Computed values

[DFT (PBEsol)] Sc2GeSiO7 in Cm: atomic volume = 11.9 Å3/atom
[DFT (PBE)] Ge9Si in I-4m2, +2.25% shear strain between [100] and [001]: energy relative to the unstrained structure = 2.038 meV atom⁻¹, τ_shear = 1.214 GPa
[TPSS] HfZrCN in P2/m, P2/m order with 25% unlike pairs (remark: doubtful: it includes the strain energy of another functional's geometry): enthalpy of formation = -1.52 eV atom⁻¹
[DFT (PBEsol)] BaTi2O5 (barium dititanate) in C2, -1.2% biaxial strain in the (100) plane: computed Eg = 2.07 eV [experiment: unstrained BaTi2O5 (C2): band gap = 3.4 eV (single crystal, optical absorption edge)]
[DFT (PBE)] Fe3Si in Fm-3m: magnetization M = 1.26 μB/atom [experiment: saturation moment per atom = 1.21 μB (D0_3 (AlFe3 type), 6.5 K)]
[DFT (PBE)] InGa4P5 in I-4: orientationally averaged effective hole mass (harmonic average) = 0.205 m_e
[SevenNet-0 (machine-learned potential)] MnCu2 in Pnma, +3% uniaxial strain along [100] (remark: doubtful: it relaxed to a cell whose proportions differ from the given one's by over 8%): energy relative to the unstrained structure = 2.755 meV atom⁻¹, applied uniaxial stress (σ > 0 for tension) = 2.115 GPa
[SCAN] LaTeCl in P4/nmm, -3.6% uniaxial strain along [110], other dimensions held: average electron effective mass = 0.41 m_e
[MACE-MPA-0+D3(BJ) (machine-learned potential)] TiSn3S5Se3 in Pm: atomic volume = 22.2 Å3/atom
[DFT (PBE)] ZrTiO4 (zirconium titanate) in P-4m2, at 4 GPa: atomic volume = 10.6 Å3/atom
[DFT (PBEsol)] SrCaMn2O6 in Fm-3m, on the lattice of SrCaTi2O6: mean distance to the closest neighbouring atom = 2.096 angstrom, ⟨dNN⟩ (Mn site, 6-fold coordination) = 1.935 angstrom
[PET-OMAD-S (machine-learned potential)] Cd2ZnTe3 in P3m1: atomic volume = 32.1 Å3/atom
[DFT (PBE)] TiVO4 in Pmc2_1 (remark: doubtful: it includes the strain energy of another functional's geometry): enthalpy of formation = -2.64 eV atom⁻¹
[DFT (r2SCAN)] CrMoO6, two-dimensional crystal, -1% biaxial strain in its plane: average electron effective mass = 0.99 m_e
[DFT (PBE)] TaNbV2N4 in Pmm2, +3% biaxial strain in the (001) plane, other dimensions held: energy relative to the unstrained structure = 42.52 meV atom⁻¹, ⟨σ∥⟩ (tension positive) = 21.45 GPa
[MACE-MPA-0 (machine-learned potential)] RbAu3Se2 in P-3m1: bulk modulus B0 = 9 GPa